Calculations on the spinel ZnSc₂Se₄(1 0 0) surface with r2SCAN meta-GGA yield a specific surface energy of 0.6 J/m^2.

Calculations on the Ca₃₅ZrN₁₂Te₁₈(1 0 1) surface (P1, triclinic) with r2SCAN+rVV10 yield a specific surface energy of 0.8 J/m^2.

Calculations on BiCu2O4 (I41/a) (element: O, hole: whole) with r2SCAN, with a whole hole yield an O K-edge energy at the first inflection point (full core hole) of 528.3 eV, a position of the lowest-energy peak in the oxygen K-edge X-ray absorption spectrum calculated with a full 1s core hole of 528.8 eV, an absorption cross-section at the first O K-edge peak with a full core hole of 0.545 Mb and an O K-edge XAS energy at maximum intensity, E_max (FCH) of 533.1 eV.

With r2SCAN meta-GGA, we obtain for Ni6InTe2 (I-4m2) a B0 of 121 GPa.

Calculations on Ti2GeSi (P21/m) with GGA-PBEsol yield a volume of 15 Å³ per atom.

Calculations on CrIr3 (P63/mmc) with r2SCAN meta-GGA yield a volume of 14 Å³ per atom.

With HSE06 hybrid DFT, we obtain for Ba₂Mg(BO₃)₂ (R3̄m, rhombohedral) a theoretical minimum direct energy gap of 6.55 eV, a theoretical E_gap with SO coupling of 6.55 eV, a crystal density of 5.03 g/cm³ and an energy above the convex hull of competing phases of -13 meV atom⁻¹.

Calculations on DyTiSi (P4/nmm, tetragonal) with r2SCAN meta-GGA yield a B0 of 95 GPa.

Calculations on Ba₂LaSbO₆ (R3̄, rhombohedral) with HSE06 hybrid DFT yield a theoretical Eg of 5.9 eV.

With r2SCAN meta-GGA, we obtain for Ra₂Ti₃Ta₄O₁₈ (P2₁/c, monoclinic) a total magnetic moment per atom of 0.0 μB/atom.

Calculations on ScTaC (Pmmn, orthorhombic) with r2SCAN meta-GGA yield a volume of 15 Å³ per atom.

With evGW0, we obtain for Bi₂Te₃ (C2/m, monoclinic) a theoretical Eg of 0.6 eV. When Bi2Te3 (R-3m) is measured, the band gap is 0.15 eV (0 K).

Calculations on rock-salt ZrC with DFT-LDA yield a shear modulus of elasticity of 177 GPa and a modulus of elasticity in tension of 428 GPa. When it is measured, the shear modulus is 170 GPa (single crystal) and the Young's modulus is 390 GPa (cubic, 300 to 700 K).

With r2SCAN meta-GGA, we obtain for Ni₃Bi₂S₂ (C2/m, monoclinic) a total magnetic moment per atom of 0.0 μB/atom.

With HSE06, as a correction to r2SCAN+rVV10, we obtain for the tetragonal NaTaO₃(1 0 0) surface (remark: about 0.3 eV less on a face of like energy; a learned potential puts a cut that couldn't be used 0.14 J/m² lower) an IP (HSE06) of 7.72 eV and a HSE06 electron affinity of 3.91 eV.

Calculations on AgGa₅O₈ (F4̄3m, cubic) with r2SCAN meta-GGA yield a theoretical Eg of 0.0 eV.

Calculations on Pt₃Se₄ (R3̄m, rhombohedral) with r2SCAN+rVV10 yield a crystal density of 10.70 g/cm³, an energy above the convex hull of competing phases of 24 meV atom⁻¹, a cohesive energy per atom of 4.55 eV per atom and a DOS(EF) of 0.31 per eV per atom.

With r2SCAN meta-GGA, we obtain for epsilon-TaN (P6̄2m, hexagonal) a B0 of 327 GPa. In experiments on it, the bulk modulus is 288 GPa (powder, synchrotron X-ray diffraction in a diamond anvil cell).

Calculations on the Ag₃AuS₂(022̄1) surface (R3̄m, rhombohedral) with r2SCAN meta-GGA yield an ionization potential (IP) of 5.7 eV.

With the study of a defect (r2SCAN, against HSE06's band edges), we obtain for Co(Al) in ordered Ga₀.₂₅Al₀.₇₅N (Pm, monoclinic) a formation energy of the defect with the Fermi level at mid-gap, under growth conditions that favour it of 2.52 eV.

Calculations on the 27R-SiC(112̄0) surface with r2SCAN meta-GGA yield a specific surface energy of 3.1 J/m^2. Measurements on SiC (phase not stated) find a mean surface energy of 2.8 J/m² (ceramic).

With r2SCAN meta-GGA, we obtain for the BaNi₂P₂(1 0 5) surface (I4/mmm, tetragonal) (spin polarisation off) a specific surface energy of 0.8 J/m^2.

Calculations on the Mo₃MnB₄(1 1 1) surface (Pmm2, orthorhombic) (slab: large) with learned potential, on a structure that it relaxed and DFT didn't yield a ΔE_H* (MLFF energy and relaxation, not DFT-relaxed) of -0.478 eV.

Calculations on ordered VSe₁.₅S₀.₅ (Pm, monoclinic) with r2SCAN+rVV10 yield a largest local moment of 1.18 Bohr magnetons, a μ0M of 0.22 T, an abs(P(EF)) of 61 % and a magnetic energy difference ΔE = E_other − EFM (lowest-energy other order) of 5 meV per magnetic atom.

With the study of adsorption in HSE06+D4 (starting from r2SCAN's structures), we obtain for the (01-12) surface of Sc5Ti3N8 (R-3m) (remark: on one of two sides that nearly tie) an O adsorption energy (HSE06+D4) of 0.12 eV.

With rev-vdW-DF2, we obtain for Pt₁₁GeS₂₄ (R3̄, rhombohedral) a volume of 19 Å³ per atom.

With r2SCAN+rVV10, we obtain for HgIn₂Te (R3̄m, rhombohedral) a theoretical Eg of 0.0 eV.

Calculations on the Zr₅TcZn₄(0 0 1) surface (P4/mmm, tetragonal) with RPBE (remark: on the Zr side of (001), C next to Tc and Zr, O to Zr) yield a DFT-RPBE CO₂ dissociation barrier relative to the adsorbed molecule of 0.54 eV.

Calculations on the Sn(SeO₄)₂(0001) surface (P3̄, trigonal) (against: water) with HSE06, as a correction to r2SCAN yield an IP (HSE06) of 10.51 eV and a HSE06 electron affinity of 6.53 eV.

With r2SCAN+U, we obtain for RbCrF₄ (C2/c, monoclinic) a B0 of 42 GPa.

With optB86b-vdW, we obtain for Hf₂PSe₂ (R3̄m, rhombohedral) a total magnetic moment per atom of 0.0 μB/atom.

With r2SCAN meta-GGA, we obtain for LiGeAsTe (Pca2₁, orthorhombic) a shear modulus of elasticity of 13 GPa and a modulus of elasticity in tension of 35 GPa.